Computed values

[DFT-PBE] 2H-AuAlO2 in P6_3/mmc, hexagonal, Si(Al), 1 in 8: unit cell dimension a = 2.908 Å, cell length c = 12.73 Å, mean distance between the dopant and its 6 nearest neighbours = 1.849 Å, ΔV_atom/V_atom = 0.364 %
[PBE+D3(BJ)] ordered MoS1.75Se0.25 in Pm, monoclinic: unit cell dimension a = 5.477 Å, cell parameter along the b axis = 3.163 Å, cell length c = 12.17 Å, cell angle beta (conventional cell) = 90.01 deg
[DFT-PBEsol] TiTaAl4 in Amm2, orthorhombic: unit cell dimension a = 3.975 Å, cell parameter along the b axis = 3.902 Å, cell length c = 12.15 Å, density = 5.932 g/cm3, average nearest-neighbor distance = 2.712 Å, minimum interatomic distance = 2.700 Å
[DFT-r2SCAN] Ga2AlN3 in Immm, orthorhombic, C(N) (site 2 of 2), 6.67% C: unit cell dimension a = 2.945 Å, cell parameter along the b axis = 4.195 Å, cell length c = 8.859 Å, mean distance between the dopant and its 6 nearest neighbours = 2.087 Å, ΔV_atom/V_atom = 0.941 %
[DFT-r2SCAN] Cu2HgBr4 in I-42m, tetragonal, Ag(Hg), 1 in 5: unit cell dimension a = 5.649 Å, cell length c = 12.00 Å, mean distance between the dopant and its 4 nearest neighbours = 2.676 Å, ΔV_atom/V_atom = -0.761 %
[DFT-PBEsol] Si2CGe in P3m1, trigonal, B(C), 1 in 9: unit cell dimension a = 3.427 Å, cell length c = 5.949 Å, mean distance between the dopant and its 4 nearest neighbours = 2.059 Å, ΔV_atom/V_atom = 0.782 %
[DFT (LDA)] WTi5C6 in P-1, triclinic, Cl(C) (next to 4 Ti and 2 W), 1 in 18: unit cell dimension a = 3.053 Å, cell parameter along the b axis = 6.121 Å, cell length c = 6.789 Å, mean distance between the dopant and its 6 nearest neighbours = 2.378 Å, ΔV_atom/V_atom = 3.250 %
[PBE+D3(BJ)] ordered Hf0.75Zr0.25Se2 in P-3m1, trigonal, I(Se) (site 1 of 4), 4.17% I: unit cell dimension a = 3.720 Å, cell length c = 24.54 Å, mean distance between the dopant and its 3 nearest neighbours = 2.976 Å, ΔV_atom/V_atom = 1.043 %
[DFT-PBE] MnS in R-3m, Sb substituting for S, 1 in 14: unit cell dimension a = 3.668 Å, cell length c = 8.849 Å, mean distance between the dopant and its 6 nearest neighbours = 2.750 Å, ΔV_atom/V_atom = 1.829 %
[DFT (LDA)] Sc2AlIn3N6 in C2/m, monoclinic: unit cell dimension a = 5.478 Å, cell parameter along the b axis = 9.508 Å, cell length c = 5.425 Å, density = 6.801 g/cm3, average nearest-neighbor distance = 2.155 Å, cell angle beta (conventional cell) = 109.5 deg
[DFT-PBE] SnBiSbTe4, Al substituting for Sn in a sheet, 1 in 4: unit cell dimension a = 4.389 Å, height difference Δz between the highest and lowest atoms = 11.17 Å, mean distance between the dopant and its 6 nearest neighbours = 2.964 Å, relative change in area per atom = -0.497 %
[DFT (LDA)] Fe3CoB2 in Fmm2, Mn substituting for Fe (next to 4 B, 3 Co and 8 Fe), under +1.6% of biaxial strain in the (010) plane ({110} on the underlying tetragonal axes), 16.7% Mn: unit cell dimension a = 4.154 Å, cell parameter along the b axis = 6.869 Å, cell length c = 7.113 Å, mean distance between the dopant and its 15 nearest neighbours = 2.436 Å, ΔV_atom/V_atom = 0.352 %
[DFT-PBE] Bi2FeAlO6 in R3, rhombohedral, Sn(Bi) (site 2 of 2), 1 in 6: unit cell dimension a = 5.487 Å, cell length c = 14.00 Å, mean distance between the dopant and its 6 nearest neighbours = 2.159 Å, ΔV_atom/V_atom = -0.852 %
[DFT (LDA)] Se in C2, monoclinic: unit cell dimension a = 6.798 Å, cell parameter along the b axis = 3.927 Å, cell length c = 5.126 Å, density = 5.750 g/cm3, average nearest-neighbor distance = 2.446 Å, mean separation ⟨d⟩ between selenium and its 2 closest neighbors = 2.447 Å; vs experiment: Se (phase not stated): density 4.79 g/cm³ (at STP)
[DFT-PBEsol] SnGe4SiN8 in C2/m: unit cell dimension a = 10.13 Å, cell parameter along the b axis = 5.840 Å, cell length c = 5.895 Å, cell angle beta (conventional cell) = 125.0 deg
[PBE+D3(BJ)] Te in C2, monoclinic: unit cell dimension a = 7.469 Å, cell parameter along the b axis = 4.318 Å, cell length c = 5.971 Å, density = 6.602 g/cm3, average nearest-neighbor distance = 2.913 Å, mean separation ⟨d⟩ between tellurium and its 2 closest neighbors = 2.914 Å; vs experiment: Te (hexagonal (trigonal symmetry), P3121): density 6.24 g/cm³ (298 K)
[DFT-PBE] HfSiO4 in F-43m, cubic, B(Si), 1 in 4: unit cell dimension a = 8.143 Å, mean distance between the dopant and its 4 nearest neighbours = 1.469 Å, ΔV_atom/V_atom = -3.640 %
[DFT-PBE] C15b MgCu4Sn, Bi(Sn), 1 in 4: unit cell dimension a = 7.127 Å, mean distance between the dopant and its 16 nearest neighbours = 3.031 Å, ΔV_atom/V_atom = 1.713 %
[DFT-PBE] ordered In0.875Al0.125P0.25As0.75 in Pm, monoclinic, Ge(As) (site 6 of 6), 8.33% Ge: unit cell dimension a = 8.585 Å, cell parameter along the b axis = 4.257 Å, cell length c = 12.25 Å, mean distance between the dopant and its 4 nearest neighbours = 2.655 Å, ΔV_atom/V_atom = -0.059 %
[DFT-r2SCAN] Sn2ZrPtS4Se4, sheet: unit cell dimension a = 7.394 Å, cell parameter along the b axis = 12.92 Å, height difference Δz between the highest and lowest atoms = 3.295 Å
[DFT-PBE] ordered Mg0.5Hg0.5Se0.5Te0.5 in Cm, monoclinic: unit cell dimension a = 7.779 Å, cell parameter along the b axis = 4.495 Å, cell length c = 7.737 Å, density = 5.620 g/cm3, average nearest-neighbor distance = 2.719 Å, mean separation ⟨d⟩ between tellurium and its 4 closest neighbors = 2.824 Å
[DFT-PBE] FeB-type TiSi: unit cell dimension a = 6.532 Å, cell parameter along the b axis = 3.647 Å, cell length c = 5.006 Å; vs experiment: a = 6.55, b = 3.64, c = 4.99 Å (published cell of synthetic TiSi, on the paper's own axes)
[DFT-PBEsol] ordered Ga0.25Al0.75N in P3m1, trigonal: unit cell dimension a = 3.130 Å, cell length c = 10.08 Å, density = 4.013 g/cm3, average nearest-neighbor distance = 1.902 Å, minimum interatomic distance = 1.897 Å
[DFT-PBEsol] CuPt-ordered Ga0.5Al0.5As in R3m, rhombohedral: unit cell dimension a = 4.012 Å, cell length c = 19.65 Å
[PBE+D3(BJ)] TiSnS3Se in P3m1, Ta substituting for Ti, 1 in 4: unit cell dimension a = 3.551 Å, cell length c = 11.72 Å, mean distance between the dopant and its 6 nearest neighbours = 2.533 Å, ΔV_atom/V_atom = 0.193 %
[DFT-r2SCAN] Na3SbSeS3 in R3m: unit cell dimension a = 10.08 Å, cell length c = 6.559 Å
[DFT-PBE] LiNbO3 in C2/m: unit cell dimension a = 5.084 Å, cell parameter along the b axis = 9.750 Å, cell length c = 5.143 Å, density = 3.910 g/cm3, average nearest-neighbor distance = 1.973 Å, cell angle beta (conventional cell) = 99.84 deg; vs experiment: LiNbO3 (trigonal 3m, R3c): density 4.64 g/cm³ (single crystal)
[DFT-PBE] orthorhombic tridymite (SiO2) in C222_1, orthorhombic: unit cell dimension a = 5.035 Å, cell parameter along the b axis = 8.897 Å, cell length c = 8.389 Å, density = 2.124 g/cm3, average nearest-neighbor distance = 1.621 Å, minimum interatomic distance = 1.616 Å; vs experiment: a = 5.034, b = 8.755, c = 8.212 Å (diffraction, on the paper's own axes), density 2.26 g/cm³ (α-tridymite, natural mineral)
[PBE+D3(BJ)] Ga2TeSe in P-3m1: unit cell dimension a = 3.935 Å, cell length c = 16.28 Å
[DFT (LDA)] Hg8S3Se3Te2 in P3m1: unit cell dimension a = 4.279 Å, cell length c = 28.13 Å
[DFT-PBEsol] ordered CdS0.5Se0.5 in R3m, rhombohedral, Br(S), under +0.5% of biaxial strain in the (0001) plane ({111} on the underlying cubic axes), 1 in 7: unit cell dimension a = 4.233 Å, cell length c = 20.93 Å, mean distance between the dopant and its 4 nearest neighbours = 2.862 Å, ΔV_atom/V_atom = 1.708 %
[DFT-PBE] beta-Li2SO4 in P2_1/c, monoclinic: unit cell dimension a = 8.534 Å, cell parameter along the b axis = 5.009 Å, cell length c = 8.348 Å, density = 2.148 g/cm3, average nearest-neighbor distance = 1.619 Å, cell angle beta (conventional cell) = 107.7 deg; vs experiment: a = 8.474 Å (diffraction, on the paper's own axes), density 2.22 g/cm³ (298 K)